Calculated properties

According to HSE06, monoclinic LaLiO$_2$ (P2$_1$/c, no. 14) has a theoretical E$_g$^dir of 5.47 eV and a theoretical E$_g$^SOC of 5.19 eV.
According to HSE06, rhombohedral OsThH$_6$ (R$\bar{3}$m, no. 166) has a theoretical E$_g$^dir of 3.69 eV, a theoretical E$_g$^SOC of 3.13 eV and a theoretical direct band gap with SOC of 3.61 eV.
According to HSE06, monoclinic NpAc$_2$Tl$_3$Te$_6$ (C2/m, no. 12) has a theoretical E$_g$^dir of 2.11 eV.
According to HSE06, monoclinic C$_6$H$_6$BrN$_5$ (P2$_1$, no. 4) has a theoretical E$_g$^dir of 3.33 eV and a theoretical E$_g$^SOC of 3.19 eV.
At the HSE06 level, orthorhombic VTi$_2$O$_6$ (Pnnm, no. 58) shows a theoretical E$_g$^dir of 3.01 eV.
According to HSE06, monoclinic AlNaF$_5$ (C2/c, no. 15) has a theoretical E$_g$^dir of 0.81 eV.
According to HSE06, Na3Sc3ZrSe8 (R-3m) has a theoretical E$_g$^dir of 1.84 eV, a theoretical E$_g$^SOC of 1.67 eV and a theoretical direct band gap with SOC of 1.67 eV.
According to HSE06, orthorhombic PbSr$_2$O$_4$ (Pbam, no. 55) has a theoretical E$_g$^dir of 2.84 eV, a theoretical E$_g$^SOC of 2.64 eV and a theoretical direct band gap with SOC of 2.84 eV. Measurements on it find an optical gap of 1.75 eV (roughly, at room temperature, by diffuse reflectance, on a powder).
At the HSE06 level, rhombohedral Au$_3$K$_2$RbP$_2$ (R$\bar{3}$m, no. 166) shows a theoretical E$_g$^dir of 1.66 eV, a theoretical E$_g$^SOC of 1.42 eV and a theoretical direct band gap with SOC of 1.42 eV.
According to HSE06, hexagonal Ir$_2$Li$_3$H$_9$ (P6$_3$/mmc, no. 194) has a theoretical E$_g$^dir of 2.94 eV, a theoretical E$_g$^SOC of 2.85 eV and a theoretical direct band gap with SOC of 2.85 eV.
According to GW (G0W0 from r²SCAN), defect chalcopyrite Al$_2$HgTe$_4$ has a theoretical E$_g$^dir of 2.30 eV, a QP renormalization factor Z$_{VBM}$ of 0.77, a Z factor at the conduction band edge of 0.79, a theoretical E$_g$^SOC of 2.04 eV and a theoretical direct band gap with SOC of 2.04 eV.
According to HSE06, Sr5La5CuNi4O20 (P1) has a theoretical E$_g$^dir of 0.67 eV.
At the HSE06 level, monoclinic VLi$_4$Br$_6$F (Cm, no. 8) shows a theoretical E$_g$^dir of 2.86 eV.
According to HSE06, monoclinic Cd$_3$NaKO$_4$ (Cm, no. 8) has a theoretical E$_g$^dir of 1.73 eV and a theoretical E$_g$^SOC of 1.73 eV.
At the HSE06 level, monoclinic C$_6$H$_6$ClNO$_2$S (Cc, no. 9) shows a theoretical E$_g$^dir of 5.01 eV and a theoretical E$_g$^SOC of 5.01 eV.
At the HSE06 level, triclinic C$_4$H$_4$N$_6$O$_7$ (P$\bar{1}$, no. 2) shows a theoretical E$_g$^dir of 4.02 eV and a theoretical E$_g$^SOC of 4.02 eV.
According to HSE06, TlRu(SO4)2 (R-3) has a theoretical E$_g$^dir of 2.73 eV.
At the HSE06 level, rhombohedral Ni$_2$YSbO$_6$ (R3, no. 146) shows a theoretical E$_g$^dir of 4.32 eV and a theoretical E$_g$^SOC of 4.22 eV.
At the HSE06 level, monoclinic C$_{16}$H$_{10}$CoN$_{12}$ (C2/m, no. 12) shows a theoretical E$_g$^dir of 3.92 eV.
According to HSE06, Na3Sr2WO6 (C2/m) has a theoretical E$_g$^dir of 1.86 eV.
According to HSE06, tetragonal ZrPbO$_3$ (I4/mcm, no. 140) has a theoretical E$_g$^dir of 3.32 eV, a theoretical E$_g$^SOC of 2.79 eV and a theoretical direct band gap with SOC of 2.98 eV.
According to r²SCAN+rVV10, monoclinic Sn$_2$TlRbBr$_6$ (C2/c, no. 15) has a theoretical E$_g$^dir of 2.43 eV and a theoretical E$_g$^SOC of 2.29 eV.
According to r²SCAN+rVV10, tetragonal RbI$_2$ (I4/mmm, no. 139) has a theoretical E$_g$^dir of 1.75 eV and a theoretical E$_g$^SOC of 1.52 eV.
According to r²SCAN+rVV10, triclinic C$_{10}$H$_8$Cl$_3$NOS (P$\bar{1}$, no. 2) has a theoretical E$_g$^dir of 3.41 eV.
According to HSE06, C18H12ClN5 (P-1) has a theoretical E$_g$^dir of 4.04 eV and a theoretical E$_g$^SOC of 4.04 eV.
According to r²SCAN+rVV10, rhombohedral SnS$_2$ (R$\bar{3}$m, no. 166) has a theoretical E$_g$^dir of 2.02 eV and a theoretical E$_g$^SOC of 1.78 eV. Experimentally, SnS2 (CdI2 type, P-3m1) has a smallest direct gap of 2.88 eV (single crystal, forbidden direct transitions, optical absorption). Experimentally, SnS2 (CdI2 type, berndtite, P-3m1) has a band gap of 2.2 eV.
According to HSE06, monoclinic PuIn$_2$YSe$_4$ (P2/m, no. 10) has a theoretical E$_g$^dir of 1.54 eV.
At the GW (G0W0 from r²SCAN) level, rock-salt PbTe (Fm-3m) shows a theoretical E$_g$^dir of 1.24 eV, a QP renormalization factor Z$_{VBM}$ of 0.77, a Z factor at the conduction band edge of 0.79, a theoretical E$_g$^SOC of 0.30 eV and a theoretical direct band gap with SOC of 0.30 eV. In the lab, PbTe (Fm-3m) shows a smallest direct gap of 0.32 eV (rocksalt, 300 K) and a band gap of 0.29 eV (bulk).
According to HSE06, monoclinic MoO$_2$ICl (Cc, no. 9) has a theoretical E$_g$^dir of 1.22 eV, a theoretical E$_g$^SOC of 1.03 eV and a theoretical direct band gap with SOC of 1.03 eV.
According to HSE06, YScO2S (P4mm) has a theoretical E$_g$^dir of 4.48 eV and a theoretical E$_g$^SOC of 4.36 eV.
According to HSE06, tetragonal Al$_2$Ba$_2$KF$_{11}$ (I4/mmm, no. 139) has a theoretical E$_g$^dir of 9.56 eV and a theoretical E$_g$^SOC of 9.56 eV.
According to r²SCAN+rVV10, monoclinic C$_{12}$H$_{14}$AgF$_6$N$_6$P (C2/c, no. 15) has a theoretical E$_g$^dir of 2.20 eV.